First-principles data

| compound | symmetry | case | functional | remark | result | measured |
|---|---|---|---|---|---|---|
| Al4Se3S | P3m1 | (0001) in-plane biaxial strain of +0.8% | r2SCAN+D3(BJ) | - | conduction-band effective mass 0.48 m_e | - |
| Mg3ZnO4 | R-3m | - | LDA | - | unit-cell edge length a 2.956 Å; c-axis lattice parameter 28.86 Å; ρ_calc 4.615 g/cc; mean NN distance 2.081 Å; minimum Zn–neighbor distance d_min 2.109 Å | - |
| ZrTaNb2N4 | P3m1 | - | r2SCAN | - | average DOS within approximately ±0.2 eV of the Fermi level 0.254 states/eV per atom | - |
| TaReSe3Te | P3m1 | - | r2SCAN+rVV10 | doubtful: it includes the strain energy of another functional's geometry | formation enthalpy -0.45 eV/atom | - |
| TiTaSi4 | F222 | +4.5% strain applied along the [100] axis | r2SCAN | - | unit-cell edge length a 5.003 Å; b-axis lattice constant 8.288 Å; c-axis lattice parameter 8.498 Å; ρ_calc 6.431 g/cc; mean NN distance 2.544 Å; shortest Ta–X distance (X in the first shell) 2.589 Å | - |
| SnSi3O8 | Fmm2 | - | rigid-ion Morse (force field) | without LO-TO splitting | highest-frequency Γ mode without LO–TO splitting 1058 cm-1 | - |
| BiGe2InTe5 | P3m1 | - | rev-vdW-DF2 | doubtful: the gap is so narrow that the bands may be crossed or inverted | calculated VBM–CBM gap 0.14 eV | - |
| B1 BaSe | - | under 0.5 GPa pressure | PBEsol | - | cell volume per atom 34.9 Å3/atom | BaSe (Fm-3m) at ambient pressure: volume 35.94 Å³/atom (diffraction) |
| BN | P-6m2 | (0001) in-plane biaxial strain of +2% | LDA | - | calculated Eg^dir 4.163 eV | BN (hexagonal (h-BN), P63/mmc): smallest direct gap 6.45 eV (film, doped, 300 K, photocurrent excitation spectroscopy) |
| M'-type YTaO4 | - | -0.8% strain applied along the [100] axis | PBE | - | hole eff. mass (directional harmonic avg.) 2.101 m_e; strain energy 0.568 meV per atom; axial stress under uniaxial loading (tensile positive) -1.773 GPa | - |
| Mn2PI | Cm | - | PBE | doubtful | interaxial angle β in the conventional cell 93.02 deg | - |
| SnSi2O6 | C2 | -1% strain applied along the [001] axis | rev-vdW-DF2 | - | hole eff. mass (directional harmonic avg.) 2.684 m_e; strain energy 0.300 meV per atom; axial stress under uniaxial loading (tensile positive) -0.684 GPa | - |